Sc4Ga2CN (P-3m1); HSE; mean density of states in a window of roughly ±0.2 eV centred on EF: 0.302 states/eV per atom
Nb2AlC (R-3m); HSE; mean density of states in a window of roughly ±0.2 eV centred on EF: 0.441 states/eV per atom; Fermi-surface average of vF: 5.026 10⁵ m/s
LaAuSi2 (R-3m); GGA-PBEsol; mean density of states in a window of roughly ±0.2 eV centred on EF: 0.204 states/eV per atom; Fermi-surface average of vF: 4.735 10⁵ m/s; Voigt–Reuss–Hill shear modulus: 43.71 GPa; Young's modulus (Voigt–Reuss–Hill average): 114.8 GPa; C11: 182.4 GPa; C12: 74.93 GPa
NbMoSSe3 (P3m1); r2SCAN+D3(BJ); mean density of states in a window of roughly ±0.2 eV centred on EF: 0.450 states/eV per atom
Sn2Si7C (R3m), +1.5% biaxial strain in the (0001) plane; HSE; mean density of states in a window of roughly ±0.2 eV centred on EF: 0.035 states/eV per atom; energy relative to the unstrained structure: 5.818 meV per atom; ⟨σ∥⟩ (tension positive): 2.980 GPa
Ca2Cu2AsSb (P-6m2); r²SCAN; mean density of states in a window of roughly ±0.2 eV centred on EF: 0.132 states/eV per atom
Sc2CoAg (P4/mmm); r2SCAN+SOC; mean density of states in a window of roughly ±0.2 eV centred on EF: 0.590 states/eV per atom; maximum spin magnetic moment on a single atom: 1.371 μ_B; maximum absolute m_orb over all atomic sites: 0.045 μ_B
PdCuZn2 (P4/mmm); GGA-PBEsol; mean density of states in a window of roughly ±0.2 eV centred on EF: 0.350 states/eV per atom; Fermi-surface average of vF: 8.537 10⁵ m/s
L12 Fe3Pt (Pm-3m), +2.4% biaxial strain in the (110) plane, other dimensions held; GGA-PBEsol; mean density of states in a window of roughly ±0.2 eV centred on EF: 1.142 states/eV per atom; Fermi-surface average of vF: 3.033 10⁵ m/s; electron spin polarization in an energy window around EF: -55.42 %; maximum spin magnetic moment on a single atom: 2.754 μ_B; energy relative to the unstrained structure: 17.09 meV per atom; ⟨σ∥⟩ (tension positive): 8.809 GPa [lab value: unstrained Fe3Pt (Cu3Au type, Pm-3m): ordered moment 2.7 μB (for Fe, 4.2 K, atomically ordered)]
Ta3In (P4/mmm); LDA; mean density of states in a window of roughly ±0.2 eV centred on EF: 0.564 states/eV per atom; Fermi-surface average of vF: 3.754 10⁵ m/s
NaPtAgGe2 (I-4m2); PBEsol+U; mean density of states in a window of roughly ±0.2 eV centred on EF: 0.398 states/eV per atom
CGeSi8 (R3m); r²SCAN; mean density of states in a window of roughly ±0.2 eV centred on EF: 0.041 states/eV per atom
ScInZr2C4 (Cmmm); HSE; mean density of states in a window of roughly ±0.2 eV centred on EF: 0.439 states/eV per atom
Ti2Zr2N3 (C2/m), at the lattice parameters of Ti2V2N3; SOGGA; mean density of states in a window of roughly ±0.2 eV centred on EF: 0.341 states/eV per atom
PtZn2 (P-3m1), on the lattice of PtAu2; PBEsol+SOC; mean density of states in a window of roughly ±0.2 eV centred on EF: 0.483 states/eV per atom; Fermi-surface average of vF: 7.003 10⁵ m/s
PtSi4C4Sn (P3m1), +1.5% isotropic strain within the (11-20) plane; HSE12s+SOC; mean density of states in a window of roughly ±0.2 eV centred on EF: 0.133 states/eV per atom; energy relative to the unstrained structure: 7.120 meV per atom; ⟨σ∥⟩ (tension positive): 6.103 GPa
tantalum diselenide (TaSe2) (P63/mmc); GGA-PBEsol; mean density of states in a window of roughly ±0.2 eV centred on EF: 0.519 states/eV per atom; Drude plasma energy ħω_p averaged over directions: 4.176 eV; unscreened plasma energy in the basal plane: 4.865 eV; c-axis Drude plasma frequency: 2.229 eV; orientation-averaged ρλ product: 16.10 10⁻¹⁶ Ω m²; (ρλ)_ab: 12.36 10⁻¹⁶ Ω m² [lab value: plasma energy 0.746 eV (single crystal, along c, polarised reflectivity), plasma energy 0.746 eV (along c, from the spectral weight below 2,000 cm⁻¹, by infrared reflectivity, on a single crystal)]
ZnCu3O4 (Pmm2); LDA; mean density of states in a window of roughly ±0.2 eV centred on EF: 0.485 states/eV per atom; maximum spin magnetic moment on a single atom: 0.000 μ_B
Ca2Au (Cmce), under uniaxial strain of +1% in the [100] direction; LDA; mean density of states in a window of roughly ±0.2 eV centred on EF: 0.802 states/eV per atom
VZr2 (P6/mmm); HSE; mean density of states in a window of roughly ±0.2 eV centred on EF: 0.498 states/eV per atom; electron spin polarization in an energy window around EF: 34.32 %; Voigt–Reuss–Hill shear modulus: 38.25 GPa; Young's modulus (Voigt–Reuss–Hill average): 98.99 GPa; C11: 139.0 GPa; C12: 32.08 GPa
Ag3In (P-6m2), at the lattice parameters of Ag3Al; rSCAN; mean density of states in a window of roughly ±0.2 eV centred on EF: 0.207 states/eV per atom; Fermi-surface average of vF: 12.11 10⁵ m/s
InAlNSb (R3m); r2SCAN+SOC; mean density of states in a window of roughly ±0.2 eV centred on EF: 0.386 states/eV per atom
Co2AgAl (P3m1), +2% [1-100] uniaxial strain, lateral dimensions fixed; GGA-PBEsol; mean density of states in a window of roughly ±0.2 eV centred on EF: 0.793 states/eV per atom; Fermi-surface average of vF: 2.926 10⁵ m/s; electron spin polarization in an energy window around EF: -47.65 %; maximum spin magnetic moment on a single atom: 1.848 μ_B; energy relative to the unstrained structure: 3.456 meV per atom; longitudinal stress in uniaxial tension (+) or compression (−): 4.333 GPa
Cu2ZnSnSe3Te (Cm); LDA; mean density of states in a window of roughly ±0.2 eV centred on EF: 0.106 states/eV per atom
MgLaCuZn (F-43m), at the lattice parameters of MgScCuZn; WC; mean density of states in a window of roughly ±0.2 eV centred on EF: 0.328 states/eV per atom; Fermi-surface average of vF: 5.127 10⁵ m/s
CaIrSn (P4/nmm); AM05; mean density of states in a window of roughly ±0.2 eV centred on EF: 0.483 states/eV per atom
Y2Cu3Zn (R-3m); GGA-PBEsol; mean density of states in a window of roughly ±0.2 eV centred on EF: 0.704 states/eV per atom; Voigt–Reuss–Hill shear modulus: 39.37 GPa; Young's modulus (Voigt–Reuss–Hill average): 103.4 GPa; C11: 150.1 GPa; C12: 58.76 GPa; C13: 66.81 GPa
Ta3V (Cmcm); vdW-DF-C09; mean density of states in a window of roughly ±0.2 eV centred on EF: 1.418 states/eV per atom
SrAu2Ge2 (I4/mmm); TPSS; mean density of states in a window of roughly ±0.2 eV centred on EF: 0.460 states/eV per atom
ZrTiNiSi3 (Amm2); LDA; mean density of states in a window of roughly ±0.2 eV centred on EF: 0.748 states/eV per atom
ZrTiAu (I4mm); LDA; mean density of states in a window of roughly ±0.2 eV centred on EF: 0.658 states/eV per atom; Fermi-surface average of vF: 3.217 10⁵ m/s; Voigt–Reuss–Hill shear modulus: 55.15 GPa; Young's modulus (Voigt–Reuss–Hill average): 147.8 GPa; C11: 222.1 GPa; C12: 101.2 GPa
VSnS2Te2 (P3m1); LDA; mean density of states in a window of roughly ±0.2 eV centred on EF: 0.499 states/eV per atom; electron spin polarization in an energy window around EF: -1.48 %; maximum spin magnetic moment on a single atom: 0.312 μ_B